{"compound": "Zn2CdMn3", "space_group": "Cmmm", "method": "MACE-MPA-0 (machine-learned potential)", "heat of formation [eV per atom]": 0.1}
{"compound": "NiCo3", "space_group": "Pm-3m", "method": "PET-OMat-S (machine-learned potential)", "cell volume per atom [Å³ per atom]": 11}
{"compound": "SiGe", "space_group": "Pmma", "system": "uniaxial ε_[001] = +3.6%, ε⊥ = 0", "method": "DFT-PBE", "remark": "without LO-TO splitting", "ω_max(Γ) [cm⁻¹]": 444, "measured": "Si0.5Ge0.5 (diamond-type random alloy, Fd-3m): highest zone-centre phonon = 490 cm⁻¹ (film, 300 K, Raman scattering)"}
{"compound": "trigonal Se", "space_group": "P3221", "system": "+1.6% uniaxial strain along [11-20]", "method": "PBE+D3(BJ)", "strain averaged over the two transverse directions [%]": -0.374}
{"compound": "Ga2InSb3", "space_group": "P63mc", "method": "PBEsol+D3(BJ)", "remark": "doubtful: it includes the strain energy of another functional's geometry", "heat of formation [eV per atom]": 0.0}
{"compound": "Cs2FI", "space_group": "R-3m", "method": "HSE06@PBE", "calculated bandgap [eV]": 4.5}
{"compound": "Cd4TeS3", "space_group": "P-43m", "system": "+0.8% uniaxial strain along [111]", "method": "Stillinger-Weber (force field)", "lowest optical phonon frequency at Γ (imaginary shown as negative) [cm⁻¹]": 102.5}
{"compound": "Ta2Nb4AsP5", "space_group": "Imm2", "system": "-0.75% biaxial strain in the (001) plane", "method": "DFT-PBEsol", "maximum first-shell bond length around niobium [Å]": 2.591, "out-of-plane strain ε⊥ for the (001) orientation [%]": 0.846}
{"compound": "NaK5Te3", "space_group": "P-62m", "method": "PET-MAD-S 1.6+D3(BJ) (machine-learned potential)", "heat of formation [eV per atom]": -1.1}
{"compound": "AlGaPSb", "space_group": "Pmm2", "method": "DFT (LDA)", "remark": "doubtful: it includes the strain energy of another functional's geometry", "heat of formation [eV per atom]": -0.3}
{"compound": "SnSi3C2Ge2", "space_group": "R3m", "method": "DFT (LDA)", "density of states within about 0.2 eV of the Fermi energy [states/eV per atom]": 0.238}
{"compound": "Ge4SeTe3", "space_group": "C2/m", "system": "pressure: 4 GPa", "method": "DFT (r2SCAN)", "maximum first-shell bond length around selenium [Å]": 2.807, "change in cell volume [%]": -6.259}
{"compound": "SnTiBa2O6", "space_group": "Amm2", "method": "WC", "remark": "doubtful", "hole effective mass mh* harmonically averaged over directions [m_e]": 1.086}
{"compound": "InCd3", "space_group": "Immm", "method": "DFT (r2SCAN)", "density of states within about 0.2 eV of the Fermi energy [states/eV per atom]": 0.288, "average Fermi velocity [10⁵ m/s]": 13.25}
{"compound": "FeRu", "space_group": "R-3m", "method": "DFT (LDA)", "remark": "not the ground state", "density of states within about 0.2 eV of the Fermi energy [states/eV per atom]": 1.535, "average Fermi velocity [10⁵ m/s]": 3.503, "DOS spin polarization near EF [%]": -6.67, "highest spin magnetic moment among all atomic sites [Bohr magnetons]": 1.395}
{"compound": "Ga4TeSe3", "space_group": "P3m1", "method": "PBE+D3(BJ)", "length of lattice vector a [Å]": 3.860, "unit-cell parameter c [Å]": 16.04, "crystal density [g/cc]": 5.163, "mean distance to the closest neighbouring atom [Å]": 2.492, "shortest Se–X distance (X in the first shell) [Å]": 2.504, "maximum first-shell bond length around selenium [Å]": 2.508}